rVV10 predicts that ZrVSe2Te2 (space group P3m1) has a volume of 26.2 Å³ per atom.
GGA-PBEsol gives thortveitite (Sc2Si2O7) (space group C2/m) (at 6 GPa) a volume of 11.1 Å³ per atom. As measured, Sc2Si2O7 (C2/m) at ambient pressure has a volume of 11.47 Å³/atom (diffraction).
r2SCAN+rVV10 gives RhNi2Co3 (space group P4/mmm) a volume of 11.3 Å³ per atom.
GGA-PBEsol gives HfZr4Zn (space group P4/mmm) a volume of 20.7 Å³ per atom.
r²SCAN predicts that Nb2MoRu (space group P4/mmm) has a volume of 16.2 Å³ per atom.
MACE-MPA-0+D3(BJ) (machine-learned potential) predicts that scheelite lutetium niobate has a volume of 11.9 Å³ per atom.
BEEF-vdW predicts that strontium aluminum niobate (space group I4/m, tetragonal) (uniaxial strain ε = +2.4% along [110]) (remark: doubtful) has a volume of 12.3 Å³ per atom.
GGA-PBEsol gives Nb2W3C2N3 (space group P3m1) a volume of 10.4 Å³ per atom.
GGA-PBEsol gives Cd<sub>3</sub>SSe<sub>2</sub> (space group Cc, monoclinic) a volume of 26.9 Å³ per atom.
GGA-PBEsol gives Hg<sub>3</sub>MgS<sub>2</sub>Te<sub>2</sub> (space group R3m, rhombohedral) a volume of 29.4 Å³ per atom.
r²SCAN predicts that GaAl<sub>2</sub>P<sub>3</sub> (space group P3m1, trigonal) has a volume of 20.4 Å³ per atom.
GGA-PBEsol predicts that AuCuLu<sub>10</sub> (space group I4/mmm, tetragonal) (uniaxial strain ε = +1.2% along [001]) has a volume of 25.2 Å³ per atom.
GGA-PBEsol gives Mn2FeNi9 (space group P-3m1) a volume of 10.7 Å³ per atom.
GGA-PBEsol predicts that PbHgSn<sub>4</sub>S<sub>2</sub>Te<sub>4</sub> (space group Cm, monoclinic) has a volume of 29.1 Å³ per atom.
HSE gives MgMnCo2 (space group P4/mmm) (-1.5% biaxial strain in the (001) plane) (remark: doubtful: it relaxed to a cell whose proportions differ from the given one's by over 8%) a volume of 15.1 Å³ per atom.
r²SCAN gives ordered Ge<sub>0.4</sub>Sn<sub>0.6</sub> (space group R3m, rhombohedral) a volume of 30.1 Å³ per atom.
HSE predicts that AlGaPbSe<sub>4</sub> (space group P4/nbm, tetragonal) has a volume of 26.6 Å³ per atom.
GGA-PBEsol gives RbNa2AuO2 (space group Pnnm) a volume of 18.8 Å³ per atom. In the lab, RbNa2AuO2 (Pnnm) shows a volume of 18.90 Å³/atom (diffraction).
GGA-PBEsol gives Hf2GaC (space group P63/mmc) a volume of 15.9 Å³ per atom.
GGA-PBEsol predicts that ZnCd<sub>2</sub>MgO<sub>4</sub> (space group R3m, rhombohedral) has a volume of 13.9 Å³ per atom.
GGA-PBEsol predicts that Ga<sub>2</sub>Cu<sub>4</sub>Pt<sub>5</sub>Ni (space group C2/m, monoclinic) (at 8 GPa) has a volume of 12.8 Å³ per atom.
MACE-MPA-0 (machine-learned potential) predicts that Co<sub>2</sub>TaTiSi<sub>2</sub> (space group Amm2, orthorhombic) (remark: doubtful: it relaxed to a cell whose proportions differ from the given one's by over 8%) has a volume of 13.0 Å³ per atom.
HSE gives SrMgOTe (space group P63mc) a volume of 24.7 Å³ per atom.
mBEEF predicts that ordered Sn<sub>0.5</sub>Ge<sub>0.5</sub> (space group P6<sub>3</sub>mc, hexagonal) has a volume of 29.0 Å³ per atom.
BEEF-vdW gives BeLiAs (space group P6<sub>3</sub>mc, hexagonal) a volume of 13.5 Å³ per atom. When BeLiAs (P4/nmm) is measured, the volume is 14.57 Å³/atom (diffraction).
HISS gives MoAs2 (space group C2/m) (+1.6% biaxial strain in the (001) plane) a volume of 16.7 Å³ per atom. As measured, unstrained MoAs2 (C2) has a volume of 16.77 Å³/atom (diffraction).
r²SCAN gives ordered Ba<sub>0.25</sub>Sr<sub>0.75</sub>Te (space group Cmmm, orthorhombic) a volume of 39.3 Å³ per atom.
r2SCANh+SOC predicts that Bi2Se3 (space group P21/m) (-1.5% biaxial strain in the (100) plane) has a volume of 31.6 Å³ per atom. Experimentally, unstrained Bi2Se3 (R-3m) has a volume of 28.38 Å³/atom (diffraction).
HSE predicts that cubic antiperovskite Mg<sub>3</sub>NSb (at 4 GPa) has a volume of 15.6 Å³ per atom.
SCAN+rVV10 predicts that zinc gallium selenide (space group P-42m, tetragonal) has a volume of 23.5 Å³ per atom.
GGA-PBEsol gives SnInCu<sub>2</sub>Pd<sub>2</sub> (space group I4mm, tetragonal) ((110)-plane biaxial strain: +0.8%) a volume of 16.5 Å³ per atom.
HSE predicts that NaSbSe<sub>2</sub> (space group R-3m, rhombohedral) has a volume of 25.8 Å³ per atom.